Calculated properties

compound & symmetry & case & functional & remark & result & expt. \\
\hline
SbNTe & P2_1/c, #14 & - & DD-RSH-CAM+SOC & - & calculated band gap 1.09 eV & - \\
AgGa2PSe2 & I-4m2, #119 & - & PBEsol & - & second-order elastic constant C33 101.1 GPa; second-order elastic constant C44 28.72 GPa; ν (Hill average) 0.332; polycrystalline longitudinal sound velocity 4.365 km s⁻¹; transverse acoustic velocity vT in polycrystalline form 2.189 km s⁻¹; Debye temperature ΘD from the average sound velocity 257.6 K & - \\
CrB-type VB & Cmcm, #63 & biaxially strained by -1.2% in the (100) plane & HSE06 & - & electronic density of states near the Fermi level (within about 0.2 eV) 0.204 states/eV per atom; average electron speed at the Fermi level 4.867 10⁵ m/s; energy difference ΔE with respect to the unstrained lattice 5.706 meV/atom; mean in-plane normal stress in the tension-positive convention -8.921 GPa & - \\
Ta2Ru & I4/mmm, #139 & - & BLYP & - & ΔEf -0.28 eV per atom & - \\
Ca2MgAsSb & Cmc21 & - & r2SCAN & - & longest Sb bond length in the first coordination shell 3.281 Å & - \\
L12 Fe3Pt & Pm-3m, #221 & - & HSE06 & doubtful: the run may have ended in a false, metastable or unconverged electronic or spin state; without LO-TO splitting & maximum zone-center phonon frequency (no LO-TO splitting) 242 cm-1 & - \\
K2N2Cl & C2/m, #12 & - & r2SCAN & - & a-axis lattice constant 7.500 Å; b-axis lattice constant 4.232 Å; lattice constant c 8.012 Å; ρ_calc 2.005 g/cm^3; avg. NN distance rNN 2.184 Å; average distance d_avg from K to the 8 nearest atoms 3.011 Å & - \\
Cu3AgCl4 & I-42m, #121 & biaxially strained by -1.6% in the (001) plane & MACE-MPA-0+D3(BJ) (machine-learned potential) & - & energy difference ΔE with respect to the unstrained lattice 0.604 meV/atom; mean in-plane normal stress in the tension-positive convention -0.295 GPa & - \\
HgMoO4 & C2/c & +0.8% uniaxial strain along [100] & r2SCAN & without LO-TO splitting & maximum zone-center phonon frequency (no LO-TO splitting) 929 cm-1 & - \\
Na3Ca3AsSb2 & P-62m, #189 & - & RS-DDH & - & calculated direct gap Eg,dir 1.852 eV & - \\
ordered HgS0.75Se0.25 & Pmn2_1, #31 & - & r2SCAN+D4 & - & volume per atom 26.6 Å3/atom & - \\
Cu2In2S3O & Cm & - & PBEsol & - & volume per atom 19.9 Å3/atom & - \\
NiCoS2 & P-4m2, #115 & +0.5% strain applied along the [100] axis & optB88-vdW & - & electronic density of states near the Fermi level (within about 0.4 eV) 1.037 states/eV per atom; maximum local spin moment 1.262 μ_B & - \\
rutile SnO2 & P42/mnm & +1.2% uniaxial strain along [100] & PET-OMat-S+D3(BJ) (machine-learned potential) & - & Tr(κL)/3 at 300 K 34.88 W m⁻¹ K⁻¹; phonon thermal conductivity κph in the plane normal to c at 300 K 29.41 W m⁻¹ K⁻¹; lattice thermal conductivity κL along c at 300 K 45.84 W m⁻¹ K⁻¹; isotropic average of the lattice thermal conductivity tensor at 300 K in the absence of isotopic disorder 36.67 W m⁻¹ K⁻¹ & unstrained SnO2 (P42/mnm): thermal conductivity 30.3 W/(m K) (ceramic, 311 K, 98% SnO2, bulk density 6.62 g/cm3), thermal conductivity 98 W/(m K) (along c, 300 K); unstrained SnO2 (rutile, P42/mnm): thermal conductivity 55 W/(m K) (in the basal plane) \\
Rb2Li2CaZnSe4 & C222, #21 & - & SCAN+rVV10 & - & mh* (harmonic average over directions) 0.951 m_e & - \\
Hf3Ru2Pt & P4/mmm, #123 & in the Hf3Ru2Ni lattice & r2SCAN & - & avg. NN distance rNN 2.768 Å; mean bond length between the Pt site and its 8 nearest neighbours 2.808 Å & - \\